DFT results

PBE0@PBE run on rock-salt magnesia, sheared by +1.5% between the [110] and [001] axes finished: computed minimum direct band gap = 7.091 eV [experiment: unstrained MgO (rock-salt, Fm-3m): band gap 7.8 eV (approximate)]
GGA-PBEsol run on stishovite (SiO2) (P42/mnm), at 7.5 GPa finished: computed minimum direct band gap = 5.704 eV [experiment: SiO2 (P42/mnm) at ambient pressure: optical gap 8.75 eV (single crystal, 290 K, optical absorption threshold)]
HSE06 hybrid DFT run on ScAlN₂ (P3m1) finished: computed minimum direct band gap = 4.408 eV
GW (G₀W₀@PBEsol) run on zinc-blende aluminum arsenide (F-43m), under biaxial strain of +2% in the (111) plane, other dimensions fixed finished: computed minimum direct band gap = 2.438 eV [experiment: unstrained AlAs (zincblende, F-43m): smallest direct gap 2.95 eV (300 K)]
GW (G₀W₀@PBE) run on InAlP₂ (P-4m2), with the lattice vectors of GaAlP₂ finished: computed minimum direct band gap = 2.425 eV [experiment: Al0.5In0.5P (alloy, F-43m): smallest direct gap 2.69 eV (film, 5 K)]
GW (G₀W₀@LDA) run on rock-salt strontium telluride (Fm-3m) finished: computed minimum direct band gap = 3.479 eV [experiment: smallest direct gap 3.6 eV (optical spectroscopy)]
SCAN run on zinc-blende indium(III) arsenide (F-43m), at 3 gigapascals finished: computed minimum direct band gap = 0.172 eV [experiment: InAs (cubic, F-43m) at ambient pressure: band gap 0.36 eV (300 K)]
HSE06@PBE run on zinc-blende gallium(III) arsenide, at 1 gigapascals finished: computed minimum direct band gap = 1.384 eV [experiment: GaAs (sphalerite, F-43m) at ambient pressure: band gap 1.43 eV (at Γ)]
WC run on vacancy-ordered double perovskite cesium hexachlorostannate(IV) (Fm-3m) finished: computed minimum direct band gap = 2.652 eV [experiment: optical gap 3.97 eV (cubic vacancy-ordered double perovskite, powder, UV-visible reflectance/absorption)]
GGA-PBE run on zincite (zinc(II) oxide), -0.8% (0001) biaxial strain finished: computed minimum direct band gap = 0.805 eV [experiment: unstrained ZnO (P63mc): band gap 3.3 eV (298 K)]
PBEsol+D3(BJ) run on SrAlSiH (P3m1) finished: computed minimum direct band gap = 1.306 eV
HSE06 hybrid DFT run on K2Te (Fm-3m), +1% biaxial strain in the (001) plane finished: computed minimum direct band gap = 2.921 eV
GGA-PBEsol run on Mg2SiO4 (Fd-3m), +1.6% biaxial strain in the (001) plane finished: computed minimum direct band gap = 4.691 eV [experiment: unstrained Mg2SiO4 (forsterite, Pnma): band gap 8.4 eV (single crystal)]
PBE0 run on Li₂CuSb (F-43m), uniaxially strained by +2% along [111] finished: computed minimum direct band gap = 2.074 eV
GGA-PBEsol run on ScGaN2 (P3m1) finished: computed minimum direct band gap = 2.281 eV
GW (G₀W₀@PBE) run on wurtzite gallium(III) nitride, +1.5% (0001) biaxial strain finished: computed minimum direct band gap = 2.878 eV [experiment: unstrained GaN (P63mc): band gap 3.4 eV (bulk)]